DFT results

According to PBE, orthorhombic Ta<sub>2</sub>O<sub>5</sub> [Pmmn] (pressurized to 12 GPa) has a calculated energy band gap of 2.26 eV. Experimentally, Ta2O5 (phase not stated) has a band gap of 4.0 eV (n-type).

At the LDA level, zinc-blende ZnS shows an isotropic Poisson ratio (VRH) of 0.310, a v<sub>L</sub> (polycrystal) of 5.606 km s⁻¹, an isotropic aggregate V<sub>S</sub> of 2.940 km s⁻¹ and a Debye temperature from elastic wave velocities of 370.2 K. When ZnS (F-43m) is measured, the Poisson's ratio is 0.318 (zincblende, polycrystal, CVD multispectral grade), the longitudinal speed of sound is 5.38 km/s (sphalerite), the transverse speed of sound is 2.78 km/s (from the shear modulus and density) and the Debye temperature is 315 K (zincblende).

According to LDA, WTi3Si2Ta2 [Pm] has a density of electronic states g(E) within roughly 0.2 eV on either side of the Fermi level of 1.226 states/eV per atom.

According to PET-OMat-S (machine-learned potential), monoclinic Al<sub>2</sub>Ga<sub>3</sub>InN<sub>6</sub> [Cm] has a bulk modulus K of 164 GPa.

At the PBEsol+SOC level, zinc-blende BiGa (ε_[110] = +0.5%, uniaxial) shows a density of electronic states g(E) within roughly 0.2 eV on either side of the Fermi level of 0.123 states/eV per atom, an energy relative to the unstrained structure of 0.120 meV per atom and a uniaxial stress (+ tensile, − compressive) of 0.254 GPa.

According to revPBE+D3(BJ), monoclinic Sn<sub>3</sub>GeSi<sub>2</sub>N<sub>8</sub> [Pm] (+1% equibiaxial strain in (100)) (remark: doubtful) has an orientationally averaged effective hole mass (harmonic average) of 2.132 m_e.

At the CHGNet 0.3.0 (machine-learned potential) level, rhombohedral FeBiO<sub>3</sub> [R3c] (pressurized to 5 GPa) shows a bulk modulus K of 102 GPa. When FeBiO3 (R3c) at ambient pressure is measured, the bulk modulus is 100 GPa (powder, synchrotron XRD in a diamond anvil cell at room temperature).

At the r2SCAN+rVV10 level, rhombohedral NbBiC<sub>2</sub> [R3m] shows a cell volume per atom of 19.3 A^3/atom.

According to PBEsol, orthorhombic MoTi<sub>2</sub>HfO<sub>8</sub> [Cmmm] has a D<sub>calc</sub> of 6.236 g/cm3, an average distance from each atom to its closest neighbor of 1.979 Å, a cell parameter a of 6.599 Å, a lattice parameter b of 6.649 Å, a unit-cell parameter c of 6.047 Å and an average of the 6 shortest interatomic distances from the Mo site of 1.992 Å.

At the PBEsol level, GeSiCSn [Pmm2] (at 4.5 GPa) shows a cell parameter a of 3.190 Å, a lattice parameter b of 3.923 Å, a unit-cell parameter c of 5.454 Å, a D<sub>calc</sub> of 5.631 g/cm3, an average distance from each atom to its closest neighbor of 2.085 Å and a shortest C–X distance (X in the first shell) of 1.883 Å.

According to PBEsol, monoclinic CdPbTe<sub>2</sub> [C2/m] (-1% equibiaxial strain in (001)) has a cell volume per atom of 29.8 A^3/atom.

According to PET-OMAD-S (machine-learned potential), orthorhombic SnPbSbCl [Amm2] has a cell volume per atom of 29.1 A^3/atom.

According to PBEsol, Pb2SSe [P4/mmm] (+1% uniaxial strain along [001]) has a mean transverse normal strain of -0.091 %.

At the PBEsol level, tetragonal TiZrSr<sub>2</sub>O<sub>6</sub> [P4mm] shows a ΔH<sub>f</sub> of -3.32 eV per atom.

At the WC level, orthorhombic ZrTa<sub>3</sub>C<sub>4</sub> [Cmmm] (remark: doubtful: it includes the strain energy of another functional's geometry) shows a ΔH<sub>f</sub> of -0.77 eV per atom.

According to PBE, vacancy-ordered double perovskite PbCs<sub>2</sub>Cl<sub>6</sub> (pressurized to 6 GPa) (remark: doubtful) has an ε<sub>∞</sub> (isotropic average) of 4.267 and a directionally averaged long-wavelength refractive index of 2.066.